First-principles data

[PBEsol] orthorhombic Hf1 Mg1 O4 Zn1 (space group Imma): computed band gap = 3.19 eV
[PBEsol] rhombohedral Li1 O6 Sc1 Sn2 (space group R3), ε_[0001] = +1.2%, uniaxial: energy relative to the unstrained cell = 0.915 meV/atom, uniaxial stress, positive in tension = 2.139 GPa
[r2SCAN] trigonal S2 Se1 Te1 Zr2 (space group P3m1), under biaxial strain of +0.5% in the (0001) plane: computed band gap = 0.00 eV
[SevenNet-l3i5 (machine-learned potential)] rhombohedral Hf1 Mg1 N2 (space group R-3m), at 7.5 GPa (remark: without LO-TO splitting): top optical phonon = 663 cm-1
[PBEsol] zinc-blende AlP: volume = 20.5 Å³/atom
[MACE-MPA-0 (machine-learned potential)] tetragonal Bi4 Cd1 Ge2 Zn1 (space group I-4), under biaxial strain of -1.5% in the (001) plane: volume = 33.7 Å³/atom
[r2SCAN] orthorhombic Cd₂SnO₄, applied [001]–[010] shear of +1.2%: energy relative to the unstrained cell = 0.338 meV/atom, shear stress = 0.711 GPa
[SOGGA] Zr4Mo (space group C2/m), on the lattice of Ta4Mo: computed band gap = 0.00 eV
[PET-OMAD-S (machine-learned potential)] orthorhombic ordered In₀.₇₅Ga₀.₂₅As (space group Amm2): highest zone-centre vibration of the computed cell = 239.9 cm⁻¹, energy of mixing from InAs and GaAs in the P42/mnm structure = 13.71 meV/atom
[vdW-DF3-opt2] orthorhombic Cl (space group Fmmm), at 2 GPa (remark: without LO-TO splitting): top optical phonon = 463 cm-1; vs experiment: Cl (Cmce) at ambient pressure: highest zone-centre phonon = 539 cm⁻¹ (Raman spectroscopy)
[M05-2X] tetragonal Bi1 Cu1 O1 Se1 (space group P4/nmm), at 3 GPa: computed band gap = 4.25 eV; vs experiment: Bi1 Cu1 O1 Se1 (tetragonal ZrCuSiAs type, P4/nmm) at ambient pressure: band gap = 0.8 eV (powder, 300 K, UV-Vis diffuse reflectance)
[PBEsol] Ba2RuRhPb2 (space group P-4m2): elastic constant C33 = 42.02 GPa, elastic constant C44 = 9.30 GPa, Poisson's ratio (Hill average) = 0.292, longitudinal speed of sound in a polycrystal = 2.706 km/s, transverse speed of sound in a polycrystal = 1.468 km/s, elastic Debye temperature = 159.3 K
[HSE03] Cu2SnS3 (space group Imm2) (remark: doubtful): computed smallest direct gap = 0.407 eV
[HSE06] hexagonal Al1 C2 Hf4 Ti1 (space group P-6m2): elastic constant C33 = 287.7 GPa, elastic constant C44 = 105.1 GPa, Poisson's ratio (Hill average) = 0.194, longitudinal speed of sound in a polycrystal = 5.389 km/s, transverse speed of sound in a polycrystal = 3.322 km/s, elastic Debye temperature = 426.7 K
[PBEsol] rhombohedral Cu5 W1 (space group R32): net moment = 0.10 μB/atom
[MACE-MPA-0 (machine-learned potential)] tetragonal Ge1 Ta1 V1 (space group P4/nmm) (remark: doubtful: the cell is unstable against strain in DFT): shear modulus (Hill average) = 81.88 GPa, Young's modulus (Hill average) = 216.7 GPa, elastic constant C11 = 271.4 GPa, elastic constant C12 = 215.1 GPa, elastic constant C13 = 119.9 GPa, elastic constant C33 = 384.7 GPa
[HSE12s] monoclinic Al1 B2 P4 Sb1 (space group Pm): computed band gap = 0.00 eV
[PBEsol] Ti3MoCN3 (space group R3m): energy of formation = -1.38 eV/atom
[SCAN] cubic Co1 Ge1 Pt1 (space group F-43m) (remark: doubtful: it includes the strain energy of another functional's geometry): energy of formation = -0.26 eV/atom
[r2SCANh+SOC] Cs2SiGeH6 (space group Pm), on the lattice of Rb2SiGeH6: computed smallest direct gap = 2.913 eV
[HISS] Hg3MgSSe3 (space group Pm): hole mass (harmonic mean over directions) = 0.227 m_e
[PBEsol] trigonal Ag2 Au2 Ba1 Ca1 (space group P-3m1): lowest optical phonon at the zone centre (negative if imaginary) = 49.76 cm⁻¹
[r2SCAN] trigonal B3 Bi1 P2 (space group P3m1), at the lattice parameters of B₃P₂Sb: density of states within about 0.4 eV of the Fermi level = 0.075 states/eV per atom
[rMS-RPBEl] triclinic Ag2 Hg2 P2 S3 Se5 (space group P1): computed band gap = 1.33 eV